r2SCANh predicts that BaZnO2 (barium zincate) [Fd-3m] has a volume of 19.3 Å³/atom. Measurements on BaZnO2 (P3121) find a volume of 17.00 Å³/atom (diffraction).

DFT (r2SCAN) predicts that KRhIrSb2 [P4/nmm] has an energy of formation of -0.46 eV/atom.

r2SCAN+U predicts that CaCoO3 [P21/c] has a net moment of 0.60 μB/atom.

DFT (r2SCAN) predicts that Cs3MnO3 [P-1] has a largest atomic moment of 2.95 μB, a magnetisation of 0.00 T and a lead of parallel spins over the best other order of -70.6 meV per magnetic atom.

DFT (r2SCAN) gives SrMg [Pm-3m] a density of 2.51 g/cm³, an energy above competing phases of 37 meV/atom, a cohesive energy of 1.80 eV/atom and a states at Fermi level of 0.89 per eV per atom.

DFT (PBE) predicts that BaAl2S4 (barium thioaluminate) [I-4] has an energy of formation of -1.45 eV/atom.

DFT (r2SCAN) predicts that SrMg2Hf3N6 [C2/m] has an energy of formation of -1.55 eV/atom.

r2SCAN+U gives Cs2CoF6 [Fm-3m] an energy to give off F2 of 2.43 eV per molecule and a mass that the first step gives off as F2 of 4.3 %.

r2SCAN+U predicts that MgCoMnF6 [C2/m] has a computed least direct gap of 3.38 eV.

DFT (r2SCAN) gives Fe2OCl4 [P-1] a volume of 25.9 Å³/atom.

DFT (r2SCAN) predicts that Y2B7C [Pmc21] has an energy of formation of -0.57 eV/atom.

r2SCAN+rVV10 predicts that Ge4As2Te7 [R-3m] has an energy of formation of -0.01 eV/atom.